| Crystal | Space group | System | measured | Theory | Remark | Result |
|---|---|---|---|---|---|---|
| ScSbNi2O6 | R3 | -1.5% biaxial strain in the (11-20) plane, other dimensions held | unstrained ScSbNi2O6 (R3): ordered moment = 1.72 μB (for Ni, 4 K, neutron powder diffraction) | r2SCANh | not the ground state | maximum spin magnetic moment on a single atom 1.706 Bohr magnetons |
| TaFeO4 | I-4m2 | - | TaFeO4 (P42/mnm): ordered moment = 2.96 μB (for Fe, 77 K) | MN15-L | - | maximum spin magnetic moment on a single atom 4.215 Bohr magnetons |
| Mn2CdHgS3Se | Pm | - | - | HSE06 hybrid DFT | not the ground state | maximum spin magnetic moment on a single atom 4.522 Bohr magnetons |
| ilmenite-type NiMnO3 | - | - | ordered moment = 2.2 μB (for Mn, neutron diffraction) | MS1 | - | maximum spin magnetic moment on a single atom 2.620 Bohr magnetons |
| NiAlF6 | C2/m | on the lattice of PtAlF6 | - | r2SCAN+rVV10 | - | maximum spin magnetic moment on a single atom 0.970 Bohr magnetons |
| MnLiCl6 | C2/m | - | - | HSE06 hybrid DFT | - | maximum spin magnetic moment on a single atom 3.266 Bohr magnetons |
| VHfBr6 | P-31m | - | - | HISS | - | maximum spin magnetic moment on a single atom 2.648 Bohr magnetons |
| CoBaS2O8 | C2/m | - | - | HSE06 hybrid DFT | - | maximum spin magnetic moment on a single atom 2.724 Bohr magnetons |
| MoCrLa2O8 | C2 | uniaxial strain ε = +1% along [001] | - | TM | - | maximum spin magnetic moment on a single atom 1.678 Bohr magnetons |
| spinel V2CdO4 | - | - | V2CdO4 (I41/amd): ordered moment = 1.19 μB (powder, for V) | WC | not the ground state | maximum spin magnetic moment on a single atom 1.508 Bohr magnetons |
| CrCl3 | R-3c | lattice fixed to that of MoCl3 | unstrained CrCl3 (hexagonal): ordered moment = 2.7 μB (for Cr, neutron diffraction) | mTASK | - | maximum spin magnetic moment on a single atom 3.304 Bohr magnetons |
| AgMnInTe3 | P1 | - | - | WC | - | maximum spin magnetic moment on a single atom 4.177 Bohr magnetons |
| TaCrSrBaO6 | F-43m | - | - | PBEsol+U | not the ground state | maximum spin magnetic moment on a single atom 2.700 Bohr magnetons |
| Cd3HgMn2Te6 | P3m1 | - | - | HSE06 hybrid DFT | not the ground state | maximum spin magnetic moment on a single atom 4.680 Bohr magnetons |
| GdKTe2 | R-3m | - | - | r2SCAN+SOC | - | maximum spin magnetic moment on a single atom 6.782 Bohr magnetons; largest orbital moment magnitude on any atom 0.010 Bohr magnetons |
| FeNaCs2Cl6 double perovskite | Fm-3m | - | ordered moment = 3.4 μB (for Fe, 1.5 K, neutron powder diffraction) | HSE06 hybrid DFT | - | maximum spin magnetic moment on a single atom 4.197 Bohr magnetons |